Simulation summary

[HSE] scheelite-type MoCaO4, +0.8% (100) biaxial strain: theoretical band gap = 5.04 eV [measured: unstrained MoCaO4 (I41/a): band gap = 3.87 eV (powder, optical band gap)]
[LDA] Fe5Ga (P4/mmm): theoretical band gap = 0.00 eV
[r²SCAN] Au2SrGeO4 (I222), -1% [010] uniaxial strain: theoretical band gap = 0.47 eV
[TM] Zr6Y2SO (Fm-3m), constrained to the Sc2Zr6SO lattice: theoretical band gap = 0.00 eV
[HSE] Al7PAs2Sb4 (R3m): theoretical band gap = 1.04 eV
[HSE] Ni4Ca4Si3Ge (R3), constrained to the Ca4Pt4Si3Ge lattice: theoretical band gap = 0.00 eV
[HSE] PbSiC2 (R3m): theoretical band gap = 0.00 eV
[HSE] TiWO5 (C2/c): theoretical band gap = 3.37 eV
[rVV10] C22H12S4 (P-1), under 1 GPa pressure (remark: doubtful: the cell isn't fully relaxed): theoretical band gap = 1.43 eV
[vdW-DF3-opt1] H8As2ClF (F-43m): theoretical band gap = 4.54 eV
[HSE06+D3(BJ)] C6H16O14 (P-1), (001) biaxial strain, ε_∥ = -1.5%, ε_⊥ = 0: theoretical band gap = 6.78 eV
[HSE] W3Si2 (P4/mbm), on the lattice of Nb3Si2: theoretical band gap = 0.00 eV
[r²SCAN] Hf2ZrTiO8 (Pm): theoretical band gap = 3.91 eV
[MVS] Cu3V (Pm-3m): theoretical band gap = 0.00 eV
[HSE] Ru3Co3Ni (I4mm), -4.5% biaxial strain in the (001) plane: theoretical band gap = 0.00 eV
[HSE] Al5P3As2 (C2): theoretical band gap = 2.18 eV